1. cubic MgCdIn4O8 [F-43m, cubic]: WC calculated band gap Eg 1.4 eV
2. monoclinic Sn2CO6 [C2, monoclinic]: GW (G0W0@PBE) calculated band gap Eg 3.6 eV
3. trigonal Sn3SSe5 [P3m1, trigonal], -1% biaxial strain in the (0001) plane: HSE06@PBE calculated band gap Eg 1.1 eV; vs experimental value: unstrained Sn3SSe5 (alloy, P-3m1): optical gap 1.41 eV (300 K, piezoreflectance)
4. tetragonal Sr2PtTeO6 [I4/m, tetragonal]: GGA-PBE (remark: doubtful: the gap is so narrow that the bands may be crossed or inverted) calculated band gap Eg 0.1 eV
5. ZnCl2, 2D sheet, -2% biaxial strain in its plane: revPBE+D3(BJ) calculated band gap Eg 4.7 eV
6. monoclinic SnZrSSe3 [Pm, monoclinic], on the lattice of SnPtSSe3: r2SCAN+D3(BJ) calculated band gap Eg 0.0 eV
7. tetragonal YSc2N3 [I4/mmm, tetragonal], +2.4% biaxial strain in the (001) plane, other dimensions held: rev-vdW-DF2 (remark: doubtful: the gap is so narrow that the bands may be crossed or inverted) calculated band gap Eg 0.1 eV
8. orthorhombic ordered Sr0.5Ca0.5H2 [Pmn21, orthorhombic]: DFT-LDA calculated band gap Eg 2.7 eV
9. orthorhombic TaTiRu2Co2 [Imm2, orthorhombic], -1.5% biaxial strain in the (010) plane: GGA-PBEsol calculated band gap Eg 0.0 eV
10. monoclinic Pd2Ni2SiGe3 [Pm, monoclinic], -1.5% uniaxial strain along [100]: AM05 calculated band gap Eg 0.0 eV
11. tetragonal Pb2ZrSnO6 [I4mm, tetragonal], on the lattice of Pb2ZrTiO6: GGA-PBEsol calculated band gap Eg 2.4 eV
12. orthorhombic ordered W0.5Mo0.5N [Pmm2, orthorhombic], -1% biaxial strain in the (100) plane: r²SCAN calculated band gap Eg 0.0 eV
13. rhombohedral IrCu2Al [R3m, rhombohedral], at 2.5 GPa: LAK calculated band gap Eg 0.0 eV
14. AlBN2 [P3m1], -1.2% biaxial strain in the (0001) plane: GW (G0W0@PBE) calculated band gap Eg 5.4 eV
15. Ta3HfC2 [P63/mmc]: GGA-PBE calculated band gap Eg 0.0 eV
16. hexagonal BaTiTe3 [P63/mmc, hexagonal], -2% biaxial strain in the (0001) plane: r²SCAN calculated band gap Eg 0.0 eV
17. orthorhombic CuGaO2 [Cmc21, orthorhombic], +4.5% biaxial strain in the (010) plane: LDA+U calculated band gap Eg 0.0 eV; vs experimental value: unstrained CuGaO2 (phase not stated): optical gap 3.6 eV (direct absorption edge, at F and L points)
18. orthorhombic Al2SiO5 [Cmcm, orthorhombic]: r²SCAN calculated band gap Eg 6.6 eV; vs experimental value: Al2SiO5 (Pnma): band gap 9.1 eV (single crystal, XPS valence edge plus core-level electron energy loss onset)
19. tetragonal LuNbO4 [P-4m2, tetragonal]: MS2 calculated band gap Eg 1.6 eV
20. zinc-blende GaP, -2% uniaxial strain along [110]: PBE+D3 calculated band gap Eg 1.4 eV; vs experimental value: unstrained GaP (zincblende, F-43m): band gap 2.3 eV (300 K)
21. tetragonal ordered Ge0.1Si0.9 [I-4m2, tetragonal], -0.8% uniaxial strain along [100]: GGA-PBEsol calculated band gap Eg 0.4 eV
22. trigonal Ga5AlAs6 [P3m1, trigonal], +2.4% biaxial strain in the (0001) plane, other dimensions held: GLLB-SC calculated band gap Eg 0.6 eV
23. orthorhombic K2AgTaS4 [Fddd, orthorhombic]: HSE06@PBE calculated band gap Eg 3.6 eV
24. orthorhombic FeRhPdNi [Pmmm, orthorhombic]: MS2 calculated band gap Eg 0.0 eV
25. tetragonal MgSnO2 [P4mm, tetragonal]: HSE06@PBE calculated band gap Eg 2.2 eV
26. monoclinic BaPI [Cc, monoclinic]: HSE06@PBE calculated band gap Eg 0.9 eV
27. orthorhombic SrMgHfPbO6 [Pmm2, orthorhombic]: r2SCANh calculated band gap Eg 2.5 eV
28. Ba2OsGaO6 [Fm-3m]: HSE (remark: not the ground state) calculated band gap Eg 2.0 eV
29. BiRuO3 [P4mm]: AM05 calculated band gap Eg 0.0 eV
30. cubic MgCdIn4S8 [F-43m, cubic]: GGA-PBE calculated band gap Eg 1.4 eV
31. orthorhombic OsSnTe [Pmn21, orthorhombic]: GGA-PBEsol calculated band gap Eg 0.5 eV
32. orthorhombic NiCu [Cmmm, orthorhombic], at 9 GPa: WC calculated band gap Eg 0.0 eV